Simulation summary

Hf4InGeN2 (No. 187), neutral missing In atom, 32-atom supercell | DFT (r2SCAN) | D(E) averaged from about 0.4 eV below to about 0.4 eV above EF 0.402 states/eV per atom
Zr2Ti6Si7Ge (Cm), neutral Si vacancy (site 1 of 5), 32-atom cell | DFT (r2SCAN) | average outward relaxation of the first-neighbor shell around the defect -0.002 Å | largest host-atom relaxation distance 0.146 Å
Ra2SrCd6As6 (No. 162) | DFT (r2SCAN) | hole effective mass (harmonic mean over directions) 0.111 m₀ | enthalpy of mixing ΔH_mix from the P-3m1 end members RaCd2As2 and SrCd2As2 11.22 meV atom⁻¹
MgLaCuAsP (No. 8) | vdW-DF2 (remark: doubtful: it includes the strain energy of another functional's geometry) | heat of formation -0.90 eV per atom
NbPt2, (110)-oriented film, thickness ≈ 10 Å | DFT (r2SCAN) | work function Φ 4.85 eV
Mn5Si3-type Y5Si3 | DFT (r2SCAN) | lattice parameter along the a axis 8.455 Å | lattice constant c 6.401 Å [observed: a = 8.403, c = 6.303 Å]
wolframite-type NiMoO4 (No. 13), Zr substitutional on Ni, substitution level 1/4 | GAM (remark: not the ground state; doubtful: it includes the strain energy of another functional's geometry) | ΔE_sub -6.05 eV
Al3N2As (I-4m2), Se substituting for As, under -0.75% of biaxial strain in the (001) plane (on the ordered crystal's own axes), 20% Se | hybrid DFT (HSE06) | D(E) averaged from about 0.4 eV below to about 0.4 eV above EF 0.090 states/eV per atom
VNi2Al3 (No. 123) | DFT-PBEsol | heat of formation -0.51 eV per atom
PdTeI (No. 131), (001) surface, t_film = 8.4 Å | DFT (LDA) | D(E) averaged from about 0.2 eV below to about 0.2 eV above EF 0.661 states/eV per atom
SrPdGa2 (No. 166), (11-20) surface, t_film = 6.5 Å | DFT (r2SCAN) | surface energy 0.93 J/m²
FeAl6Ge2 (No. 157), As substitutional on Ge, substitution level 1/12 | DFT (r2SCAN) | ΔE_sub -0.48 eV
LaAuZn2 (No. 63) | MACE-MPA-0 (machine-learned potential) | shear modulus (VRH average) 24.66 GPa | E_VRH 65.68 GPa | Poisson's ratio from the Hill-averaged bulk and shear moduli 0.332 | isotropic aggregate VP 3.281 km s⁻¹ | polycrystalline shear wave velocity 1.646 km s⁻¹ | θD from the mean sound velocity 198.3 K
RuBr3 (No. 193), neutral Cu in an interstitial position, 24-atom cell, Ru-rich growth conditions | DFT (r2SCAN) (remark: doubtful: it includes the strain energy of another functional's geometry) | energy of formation 0.12 eV
D024 TiPt3 (P63/mmc), Lu substituting for Ti (site 2 of 2), 1 in 8 | DFT (r2SCAN) | D(E) averaged from about 0.4 eV below to about 0.4 eV above EF 0.439 states/eV per atom
MnAl, (100) film, about 8 Å thick (on the ordered crystal's own axes), with In for the outermost Al | optB86b-vdW+SOC | work function Φ 4.54 eV
Ba2CaFeO6 (No. 225), neutral missing O atom, 30-atom supercell | DFT-PBEsol | D(E) averaged from about 0.4 eV below to about 0.4 eV above EF 0.455 states/eV per atom | spin polarization near the Fermi level -16.01 % | total magnetization of the cell 9.999 μ_B | maximum local spin moment 2.225 μ_B
KNa2VSe4, (100) film, about 11 Å thick (on the ordered crystal's own axes) | DFT (LDA) | electron affinity 4.70 eV
Mg2Ir3Sb (No. 164) | SevenNet-0 (machine-learned potential) | stiffness matrix element C44 29.94 GPa | Poisson's ratio from the Hill-averaged bulk and shear moduli 0.402 | isotropic aggregate VP 4.200 km s⁻¹ | polycrystalline shear wave velocity 1.703 km s⁻¹ | θD from the mean sound velocity 227.8 K
Cu3Si (No. 221), (111) surface, t_film = 10.4 Å | DFT-PBEsol | D(E) averaged from about 0.2 eV below to about 0.2 eV above EF 0.367 states/eV per atom
GaSi3C3N (No. 6) | hybrid DFT (HSE06) | θD from the mean sound velocity 989.7 K
KSe (No. 189), neutral K self-interstitial, 36-atom supercell | DFT-PBEsol (remark: doubtful: the moment doesn't fit the electron count, so bands are partly filled on this k-mesh) | total magnetization of the cell 0.746 μ_B | maximum local spin moment 0.041 μ_B
Sc3Hf (Pmmn) | hybrid DFT (HSE06) | calculated band gap Eg 0.00 eV
LiTlSe2 (No. 122), (110) surface, t_film = 8.4 Å | DFT (LDA) (remark: doubtful: it includes the strain energy of another functional's geometry) | surface energy 0.48 J/m²
V4W5 (I4/mmm), (110) surface, 13.0 Å film | DFT (LDA) | work function Φ 5.07 eV
SrGeN2 (No. 14), (001) surface, t_film = 10.5 Å | r²SCAN+SOC | electron affinity 1.47 eV
Ca3Mg2Ga4 (No. 12) | hybrid DFT (HSE06) | D(E) averaged from about 0.4 eV below to about 0.4 eV above EF 0.371 states/eV per atom
Ba3Lu4O9 (No. 146) | DFT (r2SCAN) | heat of formation -3.52 eV per atom
Cd2OTe (I-42d), (110) surface, 4.1 Å film | N12-SX (remark: doubtful: this k-mesh is coarse for a metal) | ionization potential (IP) 6.09 eV
Fe3Co5 (R-3m), neutral Co vacancy (next to 8 Co), 32-atom cell, Fe-rich | DFT (r2SCAN) | energy of formation 1.52 eV
VRuRhZn (F-43m), Mo substituting for V, 1 in 8 | r²SCAN+D3(BJ)-ATM | D(E) averaged from about 0.4 eV below to about 0.4 eV above EF 0.683 states/eV per atom
HfTi2Se6 (No. 163) | rev-vdW-DF2 | atomic volume 22.6 Å3/atom